Calculated properties

| Formula | Space group | Theory | Remark | Result | lab value |
|---|---|---|---|---|---|
| orthorhombic tin monotelluride (SnTe) | #62 | hybrid DFT (HSE06) | - | calculated VBM–CBM gap 0.52 eV | SnTe (rock salt, Fm-3m): band gap 0.18 eV |
| CeNi | Pm-3m | hybrid DFT (HSE06) | without LO-TO splitting | highest-frequency Γ mode without LO–TO splitting 96 cm^-1 | - |